We ran evGW0@r2SCAN on C10H6Cl2N2S2 (P-1) (at 4 GPa) and found that its computed VBM–CBM gap is 3.92 eV.
When C22H18O2 (P-1) is calculated with LDA (remark: doubtful), the effective mass of electrons is 6.76 m₀.
When Ge5S2Se8 (C2/m, monoclinic) is calculated with HSE, the computed VBM–CBM gap is 0.46 eV.
We ran GGA-PBEsol on Ca2CoAu3 (C2/m, monoclinic) (remark: doubtful) and found that its unit-cell edge length b is 5.520 Å and its conventional unit-cell parameter β is 122.9 degrees.
When AuAg4CuSn4 (Pm, monoclinic) (ε_biax = +2% in the (001) plane, all other strains zero) is calculated with MACE-MPA-0 (machine-learned potential), the strain energy per atom is 6.184 meV per atom and the mean in-plane stress (negative in compression) is 2.131 GPa.
In the lab, unstrained PbO (Pbcm) shows a volume of 19.30 Å³/atom (diffraction). When β-PbO (Pbcm, orthorhombic) (under uniaxial strain of -0.8% in the [001] direction) is calculated with rev-vdW-DF2, the mean atomic volume is 19.6 Å³ per atom.
We ran r2SCAN+D3(BJ) on VHf2SSe5 (Cm, monoclinic) (remark: doubtful: it includes the strain energy of another functional's geometry) and found that its heat of formation is -1.33 eV atom⁻¹.
When Ni5IrGe3 (Amm2, orthorhombic) is calculated with HSE, the computed VBM–CBM gap is 0.00 eV.